First-principles data

| Formula | Symmetry | Case | Theory | Result | experiment |
|---|---|---|---|---|---|
| rhombohedral KNiAsO4 | R-3, No. 148 | - | PBE+U | cell parameter a 5.064 Å; unit-cell parameter c 28.95 Å | a = 4.986, c = 28.619 Å (neutron powder diffraction) |
| MnP-type FeP | Pnma | -1% biaxial strain in the (010) plane | PBE | cell parameter a 5.107 Å; cell length b 3.077 Å; unit-cell parameter c 5.713 Å; ρ 6.422 g/cm^3; average nearest-neighbor distance ⟨d_NN⟩ 2.215 Å; shortest P–neighbor distance in the first coordination shell 2.215 Å | FeP (oP8, Pnma): a = 5.79 Å (on the paper's own axes); unstrained FeP (MnP type, Pnma): density 6.07 g/cm³ (298 K) |
| wurtzite GaAs | - | +2.4% isotropic strain within the (0001) plane | PBE | cell parameter a 4.147 Å; unit-cell parameter c 6.625 Å; ρ 4.868 g/cm^3; average nearest-neighbor distance ⟨d_NN⟩ 2.504 Å; shortest Ga–neighbor distance in the first coordination shell 2.504 Å; longest Ga bond length in the first coordination shell 2.527 Å | unstrained GaAs (P63mc): a = 3.989, c = 6.564 Å (powder); unstrained GaAs (sphalerite, F-43m): density 5318 kg/m³ |
| V2MoReS8 | - | two-dimensional crystal, uniaxial strain of +3% in the sheet plane, transverse to the shortest primitive vector | PBE | cell parameter a 6.284 Å; cell length b 11.33 Å; average nearest-neighbor distance ⟨d_NN⟩ 2.369 Å; thickness d from the bottommost to the topmost atom 3.024 Å; shortest S–neighbor distance in the first coordination shell 2.347 Å; longest S bond length in the first coordination shell 2.420 Å | - |
| tetragonal Mg2SnZnO4 | I4mm, No. 107 | at p = 4 GPa | PBEsol | cell parameter a 3.046 Å; unit-cell parameter c 19.30 Å; ρ 5.500 g/cm^3; average nearest-neighbor distance ⟨d_NN⟩ 2.060 Å; shortest Zn–neighbor distance in the first coordination shell 1.967 Å; longest Zn bond length in the first coordination shell 2.163 Å | - |
| MgO | - | - | LDA | cell parameter a 4.162 Å; ρ 3.714 g/cm^3; average nearest-neighbor distance ⟨d_NN⟩ 2.081 Å; shortest Mg–neighbor distance in the first coordination shell 2.081 Å; longest Mg bond length in the first coordination shell 2.081 Å | a = 4.212 Å (periclase), density 3.579 g/cm³ (rock salt, 293 K, bulk density) |
| tetragonal Ni2CuZn3 | P4/mmm, No. 123 | +2% isotropic strain within the (110) plane | PBEsol | cell parameter a 2.669 Å; unit-cell parameter c 10.10 Å; ρ 8.706 g/cm^3; average nearest-neighbor distance ⟨d_NN⟩ 2.482 Å; shortest Cu–neighbor distance in the first coordination shell 2.565 Å; longest Cu bond length in the first coordination shell 2.669 Å | - |
| Ni | - | +1.6% isotropic strain within the (111) plane | PBE | cell parameter a 3.543 Å; ρ 8.768 g/cm^3; average nearest-neighbor distance ⟨d_NN⟩ 2.484 Å; shortest Ni–neighbor distance in the first coordination shell 2.484 Å; longest Ni bond length in the first coordination shell 2.526 Å; out-of-plane strain ε_⊥ for the (111) orientation -0.939 % | unstrained Ni (Fm-3m): a = 3.524 Å (powder, standard reference value, from (222) reflection, X-ray diffraction); unstrained Ni (fcc, Fm-3m): density 8.8 g/cm³ (293 K) |